Simulation summary

compound & symmetry & case & experiment & method & remark & result \\
\hline
S$_{2}$Se$_{2}$SnTa & No. 156 & (0001)-plane biaxial strain: -0.8% & - & optB88-vdW & - & density of states N(E) averaged over approximately E$_{F}$ ± 0.2 eV 0.377 states/eV per atom; direction-averaged in-plane stress σ$_{ip}$ (positive for tension) -1.247 GPa \\
Fe$_{3}$O$_{6}$S & No. 146 & pressure: 10 GPa & - & SevenNet-0 (machine-learned potential) & - & volume 10.9 Å³ per atom \\
zirconium disulfide & No. 141 & - & - & PET-OMat-S (machine-learned potential) & doubtful: it includes the strain energy of another functional's geometry & ΔE relative to P21/c 34.92 meV per atom \\
C$_{4}$Ge$_{4}$Pb$_{3}$Si$_{5}$ & No. 6 & - & - & TPSS & - & density of states N(E) averaged over approximately E$_{F}$ ± 0.4 eV 0.311 states/eV per atom \\
cobalt(II) telluride & No. 194 & - & a = 3.886, c = 5.36 Å (NiAs type), density 8.77 g/cm³ (B8) & PBE & - & lattice parameter a 3.911 Å; lattice constant c 5.299 Å; density ρ 8.825 g/cm3; mean nearest-neighbour distance 2.618 Å; shortest Te nearest-neighbour distance 2.618 Å; d$_{max}$ from Te to its first coordination shell 2.618 Å \\
CSiSnZr & No. 156 & - & - & rev-vdW-DF2 & - & formation energy per atom 0.24 eV atom⁻¹ \\
ordered In$_{0.75}$Ga$_{0.125}$Al$_{0.125}$N & P3m1 & +1.5% biaxial strain in the (0001) plane & - & LDA & - & lattice parameter a 6.911 Å; lattice constant c 5.466 Å; density ρ 6.592 g/cm3; mean nearest-neighbour distance 2.001 Å; shortest Al nearest-neighbour distance 1.878 Å; d$_{max}$ from Al to its first coordination shell 1.926 Å \\
CdMnSb$_{2}$ & No. 129 & - & - & PBE+D2 & doubtful & density of states N(E) averaged over approximately E$_{F}$ ± 0.2 eV 0.480 states/eV per atom \\
B4NPAs2 & Pmm2 & - & - & GFN1-xTB (tight binding) & - & volume 14.4 Å³ per atom \\
TaNbCN & R3m & - & - & AM05 & doubtful: it includes the strain energy of another functional's geometry & formation energy per atom -0.89 eV atom⁻¹ \\
HfSiC2 & R3m & at 9 GPa & - & PET-OMat-S+D3(BJ) (machine-learned potential) & - & volume 12.4 Å³ per atom \\
2H-tungsten diselenide & - & (0001) biaxial strain, ε$_{∥}$ = +1.6%, ε$_{⊥}$ = 0 & unstrained WSe2 (P63/mmc): highest zone-centre phonon 310 cm⁻¹ (resonant Raman scattering) & PBE+D3(BJ) & without LO-TO splitting & highest Γ-point phonon frequency 301 cm^-1 \\
ordered W$_{0.5}$Mo$_{0.5}$O$_{3}$ & No. 51 & (100)-plane biaxial strain: -1% & - & PBE & - & volume 14.2 Å³ per atom \\
zinc silicon nitride & No. 156 & - & - & AM05 & - & formation energy per atom -0.73 eV atom⁻¹ \\
HfO2 & P42/nmc & +2% biaxial strain in the (110) plane & unstrained HfO2 (phase not stated): band gap 5.8 eV & GW (G₀W₀@PBE) & - & calculated energy band gap 6.28 eV \\
lead metaantimonate & No. 166 & - & - & PBE & - & lattice parameter a 10.58 Å; lattice constant c 11.28 Å; density ρ 7.472 g/cm3; mean nearest-neighbour distance 2.066 Å; shortest Pb nearest-neighbour distance 2.422 Å; d$_{max}$ from Pb to its first coordination shell 2.846 Å \\